First-principles data

formula  space group  system  functional  remark  highest phonon wavenumber at q = 0 (without LO–TO splitting) [cm-1]  experiment
trigonal ordered Ga0.5Al0.5As  P3m1, No. 156  -2.4% biaxial strain in (0001), no Poisson relaxation  PBE+D3(BJ)  without LO-TO splitting  380  -
cubic ordered Rb0.5K0.5Au  Fm-3m, No. 225  at a pressure of 3 GPa  MACE-MPA-0 (machine-learned potential)  without LO-TO splitting  124  -
cubic ScLa3Br3  Pm-3m, No. 221  -  PET-OMat-S (machine-learned potential)  without LO-TO splitting  154  -
monoclinic GaTlSeTe  Cm, No. 8  -  PET-OMat-S (machine-learned potential)  without LO-TO splitting  257  -
tetragonal Al2CuNi  P4/mmm, No. 123  -  SevenNet-0 (machine-learned potential)  doubtful: it relaxed to a cell whose proportions differ from the given one's by over 8%; without LO-TO splitting  304  -
orthorhombic AlGaInAs3  Imm2, No. 44  -  PET-OMAD-S (machine-learned potential)  without LO-TO splitting  353  -
trigonal ScBaSiH  P3m1, No. 156  in the unit cell of BaAlSiH  DFT (PBEsol)  without LO-TO splitting  1052  -
NaCl-type cesium bromide  -  -4.5% biaxial strain in (001), no Poisson relaxation  DFT (PBE)  without LO-TO splitting  91  unstrained CsBr (Pm-3m): highest zone-centre phonon = 76.39 cm⁻¹ (measured phonon dispersion)
CdHgTe2  P3m1  -3% uniaxial strain along [11-20]  DFT (PBEsol)  without LO-TO splitting  147  -
tetragonal BiTiSr2O6  P4/mmm, No. 123  -  MACE-MPA-0 (machine-learned potential)  without LO-TO splitting  702  -
orthorhombic ordered Sc0.5In0.25Ga0.25N  Pmmm, No. 47  -  r2SCAN meta-GGA  without LO-TO splitting  636  -
orthorhombic ordered Ge0.375Si0.625  Cmm2, No. 35  at a pressure of 6 GPa  CHGNet 0.3.0 (machine-learned potential)  without LO-TO splitting  440  -
La5ScO9  R3  -  SevenNet-l3i5+D3(BJ) (machine-learned potential)  without LO-TO splitting  592  -
Ni2CuSn  P3m1  -  MACE-MPA-0 (machine-learned potential)  without LO-TO splitting  215  -
orthorhombic BiSnCuAg  Pmm2, No. 25  -  PET-OMat-S (machine-learned potential)  without LO-TO splitting  196  -
TiS2  P63/mmc  -  r2SCAN+rVV10  without LO-TO splitting  408  -
rhombohedral ordered HgS0.2Se0.4Te0.4  R3m, No. 160  -  DFT (PBEsol)  without LO-TO splitting  239  -
V4FeS8  F-43m  -  SevenNet-0 (machine-learned potential)  without LO-TO splitting  365  -
orthorhombic Ca3SiSe  Imma, No. 74  (001) in-plane biaxial strain of -3%  MACE-MPA-0+D3(BJ) (machine-learned potential)  without LO-TO splitting  261  -
monoclinic yttrium orthoaluminate  Cc, No. 9  -  MACE-MPA-0 (machine-learned potential)  without LO-TO splitting  763  -
orthorhombic CdB4Ge  Pmmm, No. 47  -  PET-MAD-S 1.6 (machine-learned potential)  without LO-TO splitting  744  -
Mo6GaAl  Pm-3  -  MACE-MPA-0 (machine-learned potential)  without LO-TO splitting  318  -
3R-MoSSe  -  (0001) in-plane biaxial strain of -1%  optB88-vdW  without LO-TO splitting  424  MoSSe (Janus 2H-type monolayer, P3m1): highest zone-centre phonon = 441 cm⁻¹ (monolayer, 298 K, Raman)
rhombohedral Ni2CoTeO6  R3, No. 146  -  MACE-MPA-0 (machine-learned potential)  without LO-TO splitting  655  -